First-principles data

| Compound | Space group | Method | Remark | Formation energy [eV atom⁻¹] | expt. |
|---|---|---|---|---|---|
| CaTiF6 (calcium hexafluorotitanate) | Fm-3m | r2SCAN-L | - | -3.8 | - |
| CsPbBr3 (cesium lead bromide) | R-3c | DFT (r2SCAN) | - | -1.6 | - |
| Ru3Rh3Al2 | Pmmm | MACE-MPA-0 (machine-learned potential) | - | -0.2 | - |
| SrLa2Ag3Au3 | P-62m | DFT (PBEsol) | - | -0.5 | - |
| TiPdAl | P6_3/mmc | RPA@r2SCAN | doubtful: it includes the strain energy of another functional's geometry | -0.7 | - |
| Sc4ZrSe | C2/c | DFT (PBEsol) | - | -0.4 | - |
| YSn2 | P6/mmm | hybrid DFT (HSE06) | doubtful: it includes the strain energy of another functional's geometry | -0.4 | YSn2 (Cmcm): formation enthalpy -194.5 kJ/mol, or -0.6721 eV/atom (direct isoperibol calorimetry) |
| In7As3Bi4 | R3m | BEEF-vdW | doubtful: it includes the strain energy of another functional's geometry | 0.0 | - |
| Cs2FeH4 | I4/mmm | OFR2 | doubtful: it includes the strain energy of another functional's geometry | 0.0 | - |
| SrMg2NiF8 | P2/m | hybrid DFT (HSE06) | doubtful: it includes the strain energy of another functional's geometry | -3.4 | - |
| V4Pt5Pd | P4/mmm | MS1 | doubtful: it includes the strain energy of another functional's geometry | -0.6 | - |
| CaAl2As2 | R-3m | hybrid DFT (HSE06) | - | -0.8 | - |